Ba3Gd2P4S16 [Pbcn] / rVV10 (remark: in its own antiferromagnetic order) / net moment 0.00 μB/atom
F5 Mo1 [#12] / revPBE+D3 (remark: D3 may have made this false) / net moment 0.00 μB/atom
Rh2Si [Pnma] / optB88-vdW / net moment 0.00 μB/atom
Heusler Ni₂TiGa / revPBE / net moment 0.00 μB/atom
Fe2P [P-62m] / vdW-DF3-opt2 (remark: in its own antiferromagnetic order) / net moment 0.00 μB/atom; vs lab value: saturation moment per atom = 0.9567 μB (hexagonal Fe2P type, magnetisation)
Y-124 (Ba₂YCu₄O₈) / r²SCAN0 / net moment 0.07 μB/atom
tistarite (Ti₂O₃) / B3LYP (remark: in its own antiferromagnetic order) / net moment 0.00 μB/atom
hexagonal YMnO₃ [#185] / optB86b-vdW / net moment 0.27 μB/atom; vs lab value: YMnO3 (hexagonal, P63cm): saturation moment per atom = 0.04 μB (in a saturating field, average per Mn over oxygen-deficient strained film on Al2O3 with coexisting ferromagnetic and antiferromagnetic regions, SQUID magnetometry)
pseudo-hollandite TlCr₅Se₈ / PBE0 / net moment 1.07 μB/atom
Na1 O4 V2 [#15] / r²SCANh / net moment 0.43 μB/atom
cubic NiCr₂O₄ / BLYP / net moment 0.57 μB/atom; vs lab value: saturation moment per atom = 0.043 μB (spinel)
Cu1 S4 V2 [#227] / PBE+U / net moment 0.45 μB/atom
pyrite FeS₂ [#205] / r²SCAN+D3 / net moment 0.00 μB/atom
RbFeMo2O8 [P-3m1] / rev-vdW-DF2 (remark: in its own antiferromagnetic order) / net moment 0.00 μB/atom
L21-Ni₂TiAl / vdW-DF2 / net moment 0.00 μB/atom
Rh3 Sc1 [#221] / revPBE+D3 / net moment 0.00 μB/atom